DFT results

| formula | space group | case | method | remark | result | experimental value |
|---|---|---|---|---|---|---|
| Ni₂NaSbO₆ | R3 | - | PBE | - | net spin moment 0.00 μB per atom | - |
| HfLaCsO₄ | Pnma | - | HSEsol | - | theoretical direct gap Eg^dir 4.94 eV; theoretical Eg (with SOC) 4.84 eV; crystal density 7.59 g/cc; decomposition energy ΔEd (compound minus competing phases) 152 meV per atom | - |
| SnHfO₄ | P2/c | - | r²SCAN | - | volume per atom 12.1 Å3/atom | - |
| Ag₃Ba₃Sb₂As | R32 | - | HSE06 | - | theoretical energy gap 0.45 eV | - |
| CdCaSrSb₂ | Cmc2₁ | - | r2SCAN+rVV10 | - | net spin moment 0.00 μB per atom | - |
| SrCuBi | P63/mmc | - | r²SCAN | - | theoretical energy gap 0.00 eV | - |
| HfFe₂N₃ | R3m | - | r²SCAN | - | maximum on-site magnetic moment 3.33 μ_B; saturation magnetic polarisation Js 0.00 T; energy change from FM to the most stable non-FM ordering -355 meV per magnetic atom | - |
| CoCuF₆ | C2/m | - | r2SCAN+U | - | ΔEf -1.84 eV per atom | - |
| OsCr₂O₆ | P4₂/mnm | - | r2SCAN+U | - | crystal density 7.10 g/cc; D(EF) 0.275 per eV per atom | - |
| Rh₂PtO₄ | P2/m | - | r²SCAN | the magnetic order is undecided | maximum on-site magnetic moment 0.18 μ_B; saturation magnetic polarisation Js 0.00 T; magnitude of the spin polarization at the Fermi level 0.0 %; energy change from FM to the most stable non-FM ordering -2 meV per magnetic atom | - |
| A-type europium sesquioxide | - | U: 5, valence: 3 | r2SCAN+U, with Eu³⁺ and U = 5 eV | - | position of the highest occupied 4f level (r2SCAN+U) -3.7 eV; bottom of the unoccupied 4f states (r2SCAN+U) 2.1 eV | - |
| ordered Fe₂Te₀.₅Se₂.₅ | P1 | - | r²SCAN | - | ΔEf -0.26 eV per atom | - |
| Rb2SbF5 | I4mm | - | r²SCAN | - | net spin moment 0.00 μB per atom | - |
| Li2MnBr4 | Cmmm | - | r2SCAN+rVV10 | - | ΔEf -1.51 eV per atom | - |
| SrGa2H2 | P-3m1 | - | r²SCAN | - | net spin moment 0.00 μB per atom | - |
| NbTe2Br2 | C2/m | - | HSE06 | - | theoretical direct gap Eg^dir 0.88 eV | - |
| FeCuRb₂Cl₆ | Fm3̄m | - | r2SCAN+rVV10 | - | net spin moment 0.00 μB per atom | - |
| SiH₂F₂ | P4̄3m | - | HSE06 | - | theoretical direct gap Eg^dir 7.62 eV | - |
| Ba2Fe2O5 | Pmma | transition: Néel | r2SCAN linear response, mean field | - | mean-field Néel temperature T_N from linear-response theory 1164 K | - |
| ReLaRa₂O₆ | Fm3̄m | - | HSE06 | - | maximum on-site magnetic moment 0.89 μ_B; saturation magnetic polarisation Js 0.00 T; energy change from FM to the most stable non-FM ordering -16 meV per magnetic atom | - |
| B20 manganese monosilicide | - | ISPIN = 1 | r²SCAN | - | theoretical energy gap 0.00 eV | MnSi (P213): band gap = 0 eV (a metal, no gap) |
| SbBr₄Cl | P1̄ | gap: HSE06, wavelength: 589, thickness: 500 | r2SCAN+D4 with independent particles and HSE06's gap | - | difference in optical absorption threshold between polarizations 0.14 eV; optical absorption coefficient α at 589 nm 5.48 per μm; theoretical maximum solar cell efficiency for a film 500 nm thick 22.5 %; independent-particle electronic dielectric constant 4.73 | - |
| Pd₃Ba₃Na₄ | Cmmm | - | r2SCAN+rVV10 | - | volume per atom 35.3 Å3/atom | - |
| Pb4IF7 | Cmcm | - | r²SCAN | - | ΔEf -2.34 eV per atom | - |
| Co₂O₅P | I4₁/amd | - | PBE | - | maximum on-site magnetic moment 2.46 μ_B; saturation magnetic polarisation Js 0.00 T; magnitude of the spin polarization at the Fermi level 0.0 %; energy change from FM to the most stable non-FM ordering -150 meV per magnetic atom | - |
| RuSmSi | P4/nmm | - | the Hubbard-I limit (on PBEsol, with multiplets scaled to measurement) | - | energy of the unoccupied 4f level above the Fermi level 1.07 eV; rare-earth valence (Hubbard-I) 3 | - |
| RhFeS₄ | P2₁/c | - | r²SCAN | - | maximum on-site magnetic moment 0.49 μ_B; saturation magnetic polarisation Js 0.12 T; magnitude of the spin polarization at the Fermi level 71 %; energy change from FM to the most stable non-FM ordering 12 meV per magnetic atom | - |
| barium sulfate | I4̄2m | - | PBE | - | crystal density 3.76 g/cc; decomposition energy ΔEd (compound minus competing phases) 17 meV per atom; cohesive energy 5.12 eV per atom | BaSO4 (Pnma): cohesive energy = 2929 kJ/mol, or 5.06 eV per atom (298 K, enthalpy of atomisation at 298.15 K); BaSO4 (barite, Pnma): density = 4490 kg/m³ |
| AlLiK₂P₂ | P4̄m2 | - | r2SCANh | - | theoretical energy gap 1.89 eV | - |
| magnesium pyrosulfate | P2₁ | - | PBE | - | net spin moment 0.00 μB per atom | - |
| Pb(IO3)2 | Aea2 | - | PBE | - | volume per atom 17.1 Å3/atom | - |
| CrSeCl | Pnma | - | PBE | - | net spin moment 0.00 μB per atom | - |